First-principles data

## Ba4AuVO6 (space group Cmcm, #63)
r²SCAN results
largest spin moment on one atom: 1.600 μB

## cubic PrO2, under an applied pressure of 12 GPa
HSE03 results
net moment: 0.33 μB per atom

## alpha-Ta5Si3 (space group I4/mcm), -0.5% biaxial strain in the (001) plane
LDA results
strain normal to the (001) plane: 0.401 %

## La4Rh3 (space group I-43d, #220), +1.5% biaxial (110) strain at constant perpendicular cell length
r²SCAN results
density of states within about 0.4 eV of the Fermi level: 0.555 states/eV per atom
energy relative to the unstrained cell: 4.312 meV/atom
mean in-plane stress, positive in tension: 1.877 GPa

## Pb2SSe, freestanding sheet
PBEsol results
remark: doubtful: the k-points may have missed a band edge, or a crossing of bands
ionization potential: 4.49 eV

## Al2SnO5 (space group P-1, #2), -0.8% (001) biaxial strain
PBE results
computed band gap: 2.35 eV

## HfZrTaSe6, freestanding sheet
PBEsol results
density of states within about 0.2 eV of the Fermi level: 0.323 states/eV per atom

## cristobalite-type BPO4 (space group I-4), -3% biaxial strain in the (001) plane
PBE results
lattice constant a: 4.306 Å
lattice constant c: 6.824 Å
density: 2.776 g/cm³
mean distance to the nearest neighbour: 1.483 Å
shortest distance from O to its first shell of neighbours: 1.471 Å
longest distance from O to its first shell of neighbours: 1.542 Å
experimental value: unstrained BPO4 (I-4): density 2.81 g/cm³; unstrained BPO4 (tetragonal, ordered low-cristobalite superstructure, I-4): a = 4.341, c = 6.637 Å (powder X-ray diffraction)